First-principles data

With SevenNet-0 (machine-learned potential), we obtain for Ga2ZnGeO6 (R3) (remark: without LO-TO splitting) a highest zone-center phonon frequency of 656 cm-1.

With GFN1-xTB (tight binding), we obtain for In5As4Sb (R3m) (at a pressure of 1.5 GPa) (remark: without LO-TO splitting) a highest zone-center phonon frequency of 243 cm-1.

With SevenNet-l3i5 (machine-learned potential), we obtain for Co4Rh (I4/m) (+2% equibiaxial strain in (001)) (remark: without LO-TO splitting) a highest zone-center phonon frequency of 254 cm-1.

With PET-OMat-S (machine-learned potential), we obtain for WC-type molybdenum mononitride (remark: without LO-TO splitting) a highest zone-center phonon frequency of 426 cm-1.

Calculations on Tl2AgRhH6 (P-3m1) with HISS (remark: without LO-TO splitting) yield a highest zone-center phonon frequency of 1890 cm-1.

Calculations on Ba2NbSnO6 (Fm-3m) with MACE-MPA-0 (machine-learned potential) (remark: without LO-TO splitting) yield a highest zone-center phonon frequency of 408 cm-1.

Calculations on La2ZnNiO6 (R-3) with GGA-PBEsol (remark: without LO-TO splitting) yield a highest zone-center phonon frequency of 646 cm-1.

Calculations on KMg4Sb3 (R-3m) ((0001) in-plane biaxial strain of +3%, no out-of-plane cell relaxation) with GGA-PBEsol (remark: without LO-TO splitting) yield a highest zone-center phonon frequency of 295 cm-1.

Calculations on Ba3SrTa2O9 (P-3m1) with r2SCAN+D3(BJ)-ATM (remark: without LO-TO splitting) yield a highest zone-center phonon frequency of 844 cm-1.

Calculations on Pt2Cu5Ni (I4/mmm) ((100) in-plane biaxial strain of +2%, no out-of-plane cell relaxation) with EAM (force field) (remark: without LO-TO splitting) yield a highest zone-center phonon frequency of 266 cm-1.

Calculations on YPt3P (P4mm) ((001) in-plane biaxial strain of -3%, no out-of-plane cell relaxation) with PET-MAD-S 1.6 (machine-learned potential) (remark: without LO-TO splitting) yield a highest zone-center phonon frequency of 479 cm-1.

With PET-OMat-S+D3(BJ) (machine-learned potential), we obtain for Cd2Zn3SSe4 (R3m) (remark: without LO-TO splitting) a highest zone-center phonon frequency of 316 cm-1.

Calculations on AgPbSb (F-43m) with PET-OMAD-S (machine-learned potential) (remark: without LO-TO splitting) yield a highest zone-center phonon frequency of 98 cm-1.

In experiments on unstrained SrCO3 (Pnma), the highest zone-centre phonon is 1546 cm⁻¹ (298 K, Raman spectroscopy). Calculations on SrCO3 (strontium carbonate) (R3m) (uniaxially strained by +1% along [1-100]) with r2SCAN+D3(BJ)-ATM (remark: without LO-TO splitting) yield a highest zone-center phonon frequency of 1441 cm-1.

Calculations on Nb5Zn (P-62m) with PET-OMAD-S (machine-learned potential) (remark: without LO-TO splitting) yield a highest zone-center phonon frequency of 210 cm-1.

Calculations on Ta2GaC (R-3m) with HSE (remark: without LO-TO splitting) yield a highest zone-center phonon frequency of 708 cm-1.